Calculations on interstitial He in SrZr4SbN2 (Cmcm) with r²SCAN yield a binding energy for single-He insertion of -0.63 eV, a change in cell volume induced by one extra helium atom of 4.3 Å^3 and a M_tot(host cell + one He atom) − M_tot(host cell) of 0.00 Bohr magnetons.
Calculations on a neutral O vacancy in Cu2W4O11Te2 (Cmcm) (O-rich) with r²SCAN yield a ΔEf of 4.42 eV.
Calculations on triclinic Cs5SbTe4O4F26 (P1) with r²SCAN yield a magnetic moment of 0.00 Bohr magnetons per atom.
With HSE, we obtain for monoclinic LiY2SbO6 (P21/c) a calculated Eg^dir of 6.22 eV.
With r²SCAN+rVV10, we obtain for tetragonal W3Ge (I4/mmm) (face: (0 0 1)) a Wulff-averaged surface energy of 1.95 J/m2, a Wulff area ratio A_{hkl}/A_total for the dominant form of 51 %, a flatness of the Wulff polyhedron of 2.48, a crystal elongation from the Wulff construction of 1, an ECS sphericity of 0.80 and a formation energy of a 5 nm nanoparticle of 0.415 eV/atom.
Calculations on a hexagonal CdGa3As3Te(10-10) slab (P63mc) (against: TiO2) with r²SCAN yield a semilocal ionisation potential IP = E_vac − EV of 4.96 eV and a χ (semilocal DFT) of 4.33 eV.
Calculations on a neutral Fe vacancy (Vac_Fe) in Heusler Fe2VSi with r²SCAN with the RPA's correction yield an iron vacancy energy E_vac with the random-phase approximation (RPA) correction of 0.67 eV.
With r²SCAN+rVV10, we obtain for PbCdZn4BeIn8Se20 (I-4) a bulk elastic modulus of 39 GPa.
Calculations on orthorhombic Bi2Se2S (Pnma) with r²SCAN+rVV10 yield a bulk elastic modulus of 30 GPa.
With r²SCAN+U, we obtain for tetragonal Cd2V2O7 (I41md) a volume of 11.4 A^3/atom. As measured, Cd2V2O7 (P-1) has a volume of 12.79 Å³/atom (296 K, diffraction).
With DD-RSH-CAM, we obtain for β-V2O5 a calculated bandgap energy of 3.84 eV. When V2O5 (Pmmn) is measured, the band gap is 2.1 eV.
With r²SCAN, we obtain for tetragonal K4Ba4Bi4HfSn3O24 (I4mm) a ΔHf of -2.00 eV/atom.
Calculations on trigonal LiZr2O2N (P-3m1) with r²SCAN yield a ΔHf of -2.54 eV/atom.
Calculations on trigonal YFeSb2O6 (P-31c) with r²SCAN+U yield a calculated Eg^dir of 2.15 eV and a calculated energy gap including spin-orbit interaction of 2.11 eV.
With G0W0@r²SCAN, we obtain for orthorhombic HgGa2S3Br2 (Amm2) a calculated G0W0 band gap of 3.23 eV.
With r²SCAN, we obtain for rhombohedral Hf2Zr5B4N4 (R3m) a volume of 12.1 A^3/atom.
Calculations on monoclinic Hf6Nb43Ge23 (Pm) with r²SCAN yield a volume of 17.5 A^3/atom.
Calculations on a hexagonal Ni2Pt2As5(0001) slab (P-6m2) with r²SCAN yield a non-dissociative H2S adsorption energy with the r2SCAN functional of -0.16 eV.
With r²SCAN, we obtain for orthorhombic TmPt4 (Imma) a rigidity modulus of 59 GPa and a Young's modulus E of 160 GPa.
With r²SCAN, we obtain for cubic LiZrPtIn (F-43m) a volume of 17.2 A^3/atom.
With r²SCAN, we obtain for trigonal GeSiHCl (P3m1) a crystallographic density Dx of 2.55 g/cm3, a ΔE vs. competing phases of 107 meV/atom and a cohesive energy Ec of 3.40 eV/atom.
Calculations on cubic Hg2Ir2O7 (Fd-3m) with r²SCAN (remark: the magnetic order is undecided) yield a maximum local moment m_max of 0.22 Bohr magnetons, a saturation magnetisation μ_0M_s of 0.10 T, an absolute spin polarisation at the Fermi level of 4 % and a magnetic energy difference ΔE = E_other − EFM (lowest-energy other order) of -1 meV per magnetic atom.
Calculations on rhombohedral TlSc2InTe4 (R-3m) with r²SCAN+rVV10 yield a crystallographic density Dx of 6.23 g/cm3, a ΔE vs. competing phases of 11 meV/atom, a cohesive energy Ec of 3.96 eV/atom and a N(EF) of 0.07 per eV per atom.
Calculations on tetragonal MnFe6Co4Al (P4/nmm) with r²SCAN yield a calculated bandgap energy of 0.00 eV.